First-principles data

## hexagonal AuNb2C (space group P6_3/mmc)
GGA-PBEsol results
minimum optical phonon frequency ω_min at the Γ point (imaginary modes negative): 58.24 1/cm
phonon-limited in-plane resistivity ρab at room temperature: 16.32 μΩ-cm
300 K lattice-scattering resistivity along c: 17.00 μΩ-cm
electron-phonon coupling constant λ: 0.405
conduction-electron mean free path at room temperature: 6.753 nm

## monoclinic WTiZrSi6 (space group P2)
SCAN results
remark: doubtful: it includes the strain energy of another functional's geometry
E_f: -0.4 eV atom⁻¹

## monoclinic HgAg2GeS2Te2 (space group C2)
GGA-PBEsol results
E_f: -0.1 eV atom⁻¹

## orthorhombic In3PSb2 (space group Pmm2)
GGA-PBEsol results
V/N: 31 Å³/atom

## MgO (space group P3m1)
HSE06+BSE results
BSE refractive index at 589 nm: 1.802
experimental value: MgO (Fm-3m): refractive index 1.66 (at 4300 nm, 298 K)

## monoclinic SnCdS2 (space group C2/m)
HSE06 hybrid DFT results
calculated band gap: 0.4 eV

## orthorhombic Ga2RhMg3 (space group Immm)
HSEsol results
remark: doubtful: it relaxed to a cell whose proportions differ from the given one's by over 8%; without LO-TO splitting
highest Γ-point phonon frequency: 299 1/cm

## wurtzite-stannite CdCu2SiS4
GGA-PBEsol results
V/N: 19 Å³/atom
experimental value: volume 19.24 Å³/atom (diffraction)

## trigonal Al5InP6 (space group P3m1)
MGGAC results
calculated direct gap Eg,dir: 2.791 eV

## monoclinic SnRbH2 (space group C2)
HSE06 hybrid DFT results
calculated direct gap Eg,dir: 2.494 eV

## tetragonal RuTaBaAs2 (space group I-4m2)
GGA-PBEsol results
D(E) averaged from about 0.2 eV below to about 0.2 eV above EF: 0.577 states/eV per atom
GH: 25.06 GPa
E_Hill: 68.71 GPa
elastic stiffness coefficient c11: 134.7 GPa
elastic stiffness coefficient c12: 85.48 GPa
elastic stiffness coefficient c13: 65.22 GPa

## rhombohedral Sc2Se3 (space group R-3m)
PET-OMat-S+D3(BJ) (machine-learned potential) results
remark: without LO-TO splitting
highest Γ-point phonon frequency: 294 1/cm

## trigonal Ti2Nb2TaN5 (space group P3m1), at the lattice parameters of TaNb2V2N5
r2SCAN meta-GGA results
phonon-limited in-plane resistivity ρab at room temperature: 35.69 μΩ-cm
300 K lattice-scattering resistivity along c: 186.7 μΩ-cm
electron-phonon coupling constant λ: 0.496
conduction-electron mean free path at room temperature: 5.026 nm

## rhombohedral BiMg2N (space group R-3m)
PET-OMat-S (machine-learned potential) results
minimum optical phonon frequency ω_min at the Γ point (imaginary modes negative): 32.86 1/cm

## rhombohedral ZnCd3MgTe5 (space group R3m)
GGA-PBEsol results
remark: doubtful
mean electronic dielectric constant ε∞: 8.235
average lattice thermal conductivity at room temperature: 4.022 W m⁻¹ K⁻¹
basal-plane (⊥ c) lattice thermal conductivity at room temperature: 4.346 W m⁻¹ K⁻¹
lattice thermal conductivity parallel to c (300 K): 3.375 W m⁻¹ K⁻¹
lattice thermal conductivity (κxx + κyy + κzz)/3 at room temperature with one isotope per element: 4.096 W m⁻¹ K⁻¹
isotropically averaged refractive index n(λ → ∞): 2.870

## tetragonal Ac2SeSBr2 (space group P-4m2), +1% equibiaxial strain in (001)
r2SCAN meta-GGA results
lattice constant a: 5.249 Å
lattice parameter c: 7.367 Å
crystallographic density Dx: 5.930 g/cm^3
⟨dNN⟩: 3.157 Å
distance from bromine to the closest atom in its first coordination shell: 3.393 Å
maximum first-shell Br–neighbour separation r_max: 3.711 Å